Calculated properties

## Ca3Ge [Cmcm]
r2SCAN meta-GGA results
remark: metallic, and in good metals electrons carry most of the heat
bulk-to-shear modulus ratio: 1.54
v_l: 4.65 km s⁻¹
transverse wave speed c_T: 2.74 km s⁻¹
average elastic wave velocity v_m: 3.04 km s⁻¹
θ_Debye: 282 K
κ_L,min: 0.55 W/m·K

## Zn2SnTe4 [P-42m]
HSE06 hybrid DFT results
calculated lowest direct bandgap: 0.36 eV
calculated band gap with SOC: 0.17 eV
calculated direct gap E_g,dir with spin-orbit coupling included: 0.17 eV

## SrCa2CoF8 [P2/m]
r2SCAN+U results
bulk-to-shear modulus ratio: 2.74
v_l: 5.72 km s⁻¹
transverse wave speed c_T: 2.83 km s⁻¹
average elastic wave velocity v_m: 3.18 km s⁻¹
θ_Debye: 399 K
κ_L,min: 1.1 W/m·K

## CaMn6Ge6 [P6/mmm]
r2SCAN meta-GGA results
number of 3d electrons per manganese atom in filled states: 5.9
barycentre of the filled part of the Mn 3d band referenced to the Fermi energy: -2.21 eV
number of 4s electrons per germanium atom in filled states: 1.5
barycentre of the filled part of the Ge 4s band referenced to the Fermi energy: -8.96 eV
number of 4p electrons per germanium atom in filled states: 3.0
barycentre of the filled part of the Ge 4p band referenced to the Fermi energy: -3.48 eV

## Ca2Ir2Zn3 [C2/m]
r2SCAN meta-GGA results
resistivity × MFP, worst axis: 28.0 ×10⁻¹⁶ Ω m²

## Na3CmV2O8 [P21/c]
r2SCAN meta-GGA results
V_zz at the V nucleus: -0.81 ×10²¹ V/m²
electric field gradient asymmetry η at the vanadium nucleus: 0.79
magnitude of e²qQ/h at the V site: 1.02 MHz
highest NQR transition frequency for V: 0.205 MHz

## TlSnVCl6 [P312]
r2SCAN+U+rVV10 shifted to the HSE06 gap results
ordinary refractive index at 589 nm: 1.38
refractive index n in the crystallographic c direction at λ = 589 nm: 1.98

## BaMgZn [C2/m]
r2SCAN meta-GGA results
average Bader volume of Ba: 34.6 Å3
average Bader volume of Mg: 26.4 Å3
average Bader volume of Zn: 35.3 Å3

## NbFe4In [F-43m]
r2SCAN meta-GGA results
compression modulus: 154 GPa

## Mg2InSn [P4/mmm]
r2SCAN meta-GGA results
wavelength of the dip in reflectivity: 720 nm
reflectivity at the bottom of the spectral dip: 65 %

## SrIn2As2 [P2/m]
r2SCAN+rVV10 results
valence-band separation E_v1 − E_v2: 0.08 eV

## Ba10N5IBr4 [R-3m]
r2SCAN+rVV10 results
average Bader volume of Ba: 27.7 Å3
average Bader volume of N: 21.8 Å3
average Bader volume of I: 45.5 Å3
average Bader volume of Br: 38.3 Å3

## K3CeNp2Te6 [C2/m]
r2SCAN+rVV10 results
V/N: 37.1 A^3/atom

## CsHgPuSe3 [Cmcm]
r2SCAN+rVV10 results
occupied Pu 5f band center relative to the valence band maximum: -0.76 eV
number of 4p electrons per selenium atom in filled states: 4.7
occupied Se 4p band center relative to the valence band maximum: -2.60 eV

## Li2CuBr4 [C2/m]
HSE06 hybrid DFT results
calculated band gap E_g: 2.21 eV

## C2H6SeSCl2 [P21]
r2SCAN+rVV10 results
V/N: 13.8 A^3/atom
lab value: volume 13.97 Å³/atom (100 K, diffraction)

## Hf4GeSb7 [Pm]
r2SCAN meta-GGA results
average Bader volume of Hf: 15.4 Å3
average Bader volume of Ge: 21.0 Å3
average Bader volume of Sb: 27.8 Å3

## CuZr4Se8 [F-43m]
r2SCAN meta-GGA results
V/N: 24.7 A^3/atom

## Ba2Sb3 [P21/c]
r2SCAN+rVV10 results
compression modulus: 32 GPa

## Ca3MgIn2 [P4/mmm]
r2SCAN meta-GGA results
Ca 3d projected DOS at the Fermi level (states/eV per Ca atom): 0.46
In 5s projected DOS at the Fermi level (states/eV per In atom): 0.032
In 5p projected DOS at the Fermi level (states/eV per In atom): 0.60

## Sr2Pd2In [Immm]
r2SCAN meta-GGA results
heat of formation: -0.69 eV per atom

## Rb2BaNpO5 [Immm]
r2SCAN+U results
V/N: 19.3 A^3/atom

## Ba2RhPd3Sn4 [P-4m2]
r2SCAN meta-GGA results
V/N: 24.3 A^3/atom

## Rh4PdPt3 [C2/m]
r2SCAN meta-GGA results
average Bader volume of Rh: 13.7 Å3
average Bader volume of Pd: 13.8 Å3
average Bader volume of Pt: 15.7 Å3

## SnN2Se2 [C2/m]
HSE06 hybrid DFT results
calculated band gap E_g: 1.44 eV

## BaSr2Ca4 [P3m1]
r2SCAN meta-GGA results
average Bader volume of Ba: 49.5 Å3
average Bader volume of Sr: 39.8 Å3
average Bader volume of Ca: 47.8 Å3

## KAgPdF6 [P312]
r2SCAN meta-GGA results
energy above the convex hull: 38 meV per atom
atomisation energy per atom: 3.30 eV per atom
calculated density: 3.90 g/cm3

## Cu2ZnSnS4 [I-42m]
r2SCAN meta-GGA results
bulk-to-shear modulus ratio: 2.43
v_l: 5.10 km s⁻¹
transverse wave speed c_T: 2.63 km s⁻¹
average elastic wave velocity v_m: 2.95 km s⁻¹
θ_Debye: 324 K
κ_L,min: 0.79 W/m·K
lab value: Cu2ZnSnS4 (I-4): Debye temperature 302 K (single crystal, calorimetric, heat capacity below 7 K)

## MgMnFeO4 [P4122]
r2SCAN+U results
minimum manganese–oxygen bond distance d_min: 1.94 Å
minimum magnesium–oxygen bond distance d_min: 1.96 Å
minimum iron–oxygen bond distance d_min: 1.98 Å

## C4H8Br2CuN2O4 [C2/c]
r2SCAN+rVV10 results
C46: -3.2 GPa

## HfFeSb [F-43m]
r2SCAN meta-GGA results
mean net atomic charge of Hf from Bader analysis: 1.42 e
mean net atomic charge of Fe from Bader analysis: -0.72 e
mean net atomic charge of Sb from Bader analysis: -0.71 e

## 3R-NbS2
r2SCAN+rVV10 shifted to the HSE06 gap results
ordinary refractive index at 589 nm: 3.07
refractive index n in the crystallographic c direction at λ = 589 nm: 2.54